DFT results

[PET-MAD-S 1.6 (machine-learned potential)] N3 Nb1 Ti2 (space group #164) (remark: without LO-TO splitting): maximum zone-center phonon frequency (no LO-TO splitting) = 565 cm^-1
[PBE+D3(BJ)] CdHgZnS3 (space group P3m1): mean atomic volume = 23.8 Å³/atom
[LDA+SOC] Ge1 Sn1 (space group #13): DOS near E_F (about ±0.2 eV) = 0.413 states/eV per atom, avg. Fermi velocity v_F = 10.60 10⁵ m/s
[DFT (PBEsol)] PbSi7C8 (space group R3m), +0.5% biaxial strain in the (0001) plane: mean atomic volume = 11.3 Å³/atom
[DFT (PBE)] HfTa2N3 (space group P2/m): mean atomic volume = 11.1 Å³/atom
[DFT (PBE)] Nb1 O5 Ta1 (space group #10) (remark: doubtful): hole conductivity effective mass (directional harmonic mean) = 5.491 m_0
[PET-OMat-S (machine-learned potential)] C1 Ge5 Hf2 Si4 (space group #156): stiffness matrix element C11 = 66.77 GPa, stiffness matrix element C12 = 57.17 GPa, stiffness matrix element C13 = 68.12 GPa, stiffness matrix element C33 = 166.5 GPa, stiffness matrix element C44 = -31.39 GPa
[r2SCAN meta-GGA] N3 Sc2 Y1 (space group #164), -4.5% equibiaxial strain in (0001): DOS near E_F (about ±0.2 eV) = 0.015 states/eV per atom
[vdW-DF-C09] Mg1 O2 Sn1 (space group #74): mean atomic volume = 16.4 Å³/atom
[PBEsol+U] rokühnite (H₄FeO₂Cl₂): magnetization M = 0.44 Bohr magnetons per atom [lab value: saturation moment per atom 0.4722 μB (in a saturating field, 4 K, static-field magnetization)]
[r2SCAN meta-GGA] Al1 Fe2 O4 (space group #74), at the lattice parameters of V₂AlO₄: calculated E_gap = 0.00 eV
[DFT (PBEsol)] WSiC2 (space group Cm): mean atomic volume = 11.5 Å³/atom
[GW (G0W0@PBE)] Mg1 O4 Zn3 (space group #156), +2% equibiaxial strain in (0001): calculated lowest direct band-gap energy E_dir = 2.627 eV [lab value: Mg1 O4 Zn3 (alloy, P63mc): band gap 3.83 eV (film, optical absorption)]
[DFT (PBE)] Mo3 Te8 W1 (space group #6), uniaxial ε_[010] = +2%, ε_⊥ = 0: DOS near E_F (about ±0.4 eV) = 0.350 states/eV per atom
[PET-MAD-S 1.6 (machine-learned potential)] Al2 N1 P1 (space group #156), +2% equibiaxial strain in (0001): lowest zone-center optical phonon frequency (negative if imaginary) = 170.4 cm^-1
[SevenNet-l3i5 (machine-learned potential)] Co2 Ni1 Si2 V1 (space group #31), at 6 GPa: mean atomic volume = 11.3 Å³/atom
[DFT (PBE)] Al1 Ga1 N2 (space group #156): calculated lowest direct band-gap energy E_dir = 2.922 eV
[DFT (PBE)] O6 Pb1 Sr1 Ti2 (space group #99): mean atomic volume = 12.6 Å³/atom
[HSEsol] SnTiS2Se2 (space group P3m1): calculated lowest direct band-gap energy E_dir = 0.996 eV
[PET-OMat-S (machine-learned potential)] Al3 C5 Zr3 (space group #194): mean atomic volume = 12.3 Å³/atom
[DFT (PBE)] KCrSe2 (space group R3m): magnetization M = 0.75 Bohr magnetons per atom [lab value: KCrSe2 (R-3m): saturation moment per atom 0.6825 μB (in a saturating field, 2 K, vibrating-sample magnetometry)]
[PBE+D3(BJ)] Pt3 Re1 S6 Se2 (space group #10): formation enthalpy = -0.34 eV atom⁻¹
[PBE+SOC] Ag3 Sn2 Zn3 (space group #25) (remark: doubtful: it includes the strain energy of another functional's geometry): formation enthalpy = 0.06 eV atom⁻¹
[PBE0@PBE] Cd2 Se1 Te1 (space group #160), +1% equibiaxial strain in (0001): calculated E_gap = 1.60 eV